- NbPt3S3Se5 in P3m1, +2.25% uniaxial strain along [0001]: optB86b-vdW calculated electronic band gap 0.00 eV
- chalcopyrite CuInTe₂, +2% biaxial strain in the (001) plane: r2SCAN0 calculated electronic band gap 1.75 eV; vs expt.: unstrained CuInTe2 (chalcopyrite, I-42d): band gap 0.95 eV (298 K)
- SnW₃Se₅Te₃ in #156: HSE12 calculated electronic band gap 0.00 eV
- AlAsSiS in #156, +1% biaxial strain in the (0001) plane: r2SCAN+D3(BJ) calculated electronic band gap 1.32 eV
- magnesium tin telluride Mg₄SnTe₅ in #44: HSE06 hybrid DFT calculated electronic band gap 1.74 eV
- barium gallium oxide BaGaO₃ in #221: r2SCAN-L calculated electronic band gap 0.00 eV
- SrCu₄Sn₂ intermetallic in #140, +1.2% biaxial strain in the (001) plane: HSE12s calculated electronic band gap 0.00 eV
- CuCNS in P63mc, +3.38% shear strain between [0001] and [11-20]: mTASK calculated electronic band gap 2.97 eV; vs expt.: unstrained CuCNS (P63mc): band gap 3.6 eV
- Mg₂AuCu₃ intermetallic in #166: HSE06 hybrid DFT calculated electronic band gap 0.00 eV
- Mn₃Sn₂ intermetallic in #62, -2.25% biaxial strain in the (001) plane: HSE12 calculated electronic band gap 0.00 eV
- strontium magnesium indium germanide SrMg₂InGe in #107, at 4.5 GPa: PBEsol+D3(BJ) calculated electronic band gap 0.00 eV
- Bi₂Se₂Te in #160: rev-vdW-DF2 calculated electronic band gap 0.27 eV; vs expt.: Bi2Se2Te (alloy, R-3m): band gap 0.25 eV (ARPES at 10-80 K)
- vanadium niobium oxide VNbO₄ in #119: DFT (PBEsol) calculated electronic band gap 0.00 eV
- fluorite-type PdH₂: HISS calculated electronic band gap 0.00 eV
- CCl₃F₃Pb in #12: B3PW91 calculated electronic band gap 4.15 eV
- In₂Al₆Sb₅As₃ in #156, -1.5% biaxial strain in the (0001) plane: HSE06 hybrid DFT (remark: doubtful: the run may have ended in a false, metastable or unconverged electronic or spin state) calculated electronic band gap 0.33 eV
- CaAg₂PbSSe₃ in #1, at 1 GPa: HSE06 hybrid DFT calculated electronic band gap 0.00 eV
- iron gold antimonide FeAuSb₄ in #10, -1.5% biaxial strain in the (001) plane: r2SCAN meta-GGA calculated electronic band gap 0.00 eV
- rubidium nickel fluoride Rb₂NiF₅ in #123, spins alternating (001) planes: HSE06 hybrid DFT calculated electronic band gap 3.38 eV
- bcc V, +2% biaxial strain in the (111) plane: AM05 calculated electronic band gap 0.00 eV; vs expt.: unstrained V (Im-3m): band gap 0 eV (a metal, no gap)
- ScAgTiSe4 in Imma, on the lattice of ScAgZrSe4: PBEsol+DMFT calculated electronic band gap 0.00 eV
- Ba₆SiGeO₂ in #121, +3% uniaxial strain along [110], other dimensions held: HSE06 hybrid DFT calculated electronic band gap 0.33 eV
- Mg₂ScPd₃ intermetallic in #123: DFT (PBEsol) calculated electronic band gap 0.00 eV
- BaSrAg₂AsSb in #44: DFT (PBEsol) calculated electronic band gap 0.00 eV
- strontium gold antimonide Sr₄Au₃Sb in #139: HSE06 hybrid DFT calculated electronic band gap 0.00 eV
- In2Ga4SeS5 in Cm, +3.6% shear strain between [010] and [100]: GW (G0W0 from r2SCAN) calculated electronic band gap 2.26 eV
- ordered In₀.₂₅Ga₀.₇₅P in #115: GW (G0W0 from PBE) calculated electronic band gap 2.00 eV
- Sr₃Pd intermetallic in #182: optB88-vdW calculated electronic band gap 0.00 eV
- Sn2Ge3Se2Te3 in Imm2, +1.5% uniaxial strain along [001]: DFT (PBEsol) calculated electronic band gap 0.00 eV
- C49 HfGe₂: HSE06 hybrid DFT calculated electronic band gap 0.00 eV; vs expt.: band gap 0 eV (a metal, no gap)
- NbI5 in P-1, at 2 GPa: HSE12 calculated electronic band gap 1.26 eV; vs expt.: NbI5 (phase not stated) at ambient pressure: band gap 1.0 eV
- Al3PO7 in R3m: HSE06 hybrid DFT calculated electronic band gap 7.46 eV